Within HSE06, anti-CdCl2-type Y2C is found to have a cell volume per atom of 23.1 Å^3/atom. In experiments on it, the volume is 22.71 Å³/atom (diffraction).
SiS (Cmc21) (+3% biaxial strain in the (010) plane) was studied in LDA (remark: doubtful: the cell's symmetry or starting geometry may have kept it from a lower structure), where its cell volume per atom equals 21.3 Å^3/atom.
CoCu2In2 (P3m1) (at 16 GPa) was studied in HSE12s (remark: doubtful: the run may have ended in a false, metastable or unconverged electronic or spin state), where its cell volume per atom equals 15.4 Å^3/atom.
ZrPdSn (F-43m, cubic) (+2% equibiaxial strain in (111)) was studied in PET-MAD-S 1.6 (machine-learned potential), where its cell volume per atom equals 21.9 Å^3/atom. Measurements on unstrained ZrPdSn (F-43m) find a volume of 21.05 Å³/atom (diffraction).
AlB2-type ScB2 (P6/mmm) (+3% uniaxial strain along [0001]) was studied in LDA, where its cell volume per atom equals 9.8 Å^3/atom. When unstrained ScB2 (P6/mmm) is measured, the volume is 10.08 Å³/atom (diffraction).
BaSrCdBr6 (Imm2, orthorhombic) was studied in HSE06, where its cell volume per atom equals 34.0 Å^3/atom.
WTiSiGe3 (Amm2, orthorhombic) was studied in PET-OMAD-S (machine-learned potential), where its cell volume per atom equals 14.8 Å^3/atom.
Within r²SCAN+D3(BJ), Ba2NH (P-3m1, trigonal) is found to have a cell volume per atom of 22.5 Å^3/atom. Experimentally, Ba2NH (R-3m) has a volume of 23.97 Å³/atom (293 K, diffraction).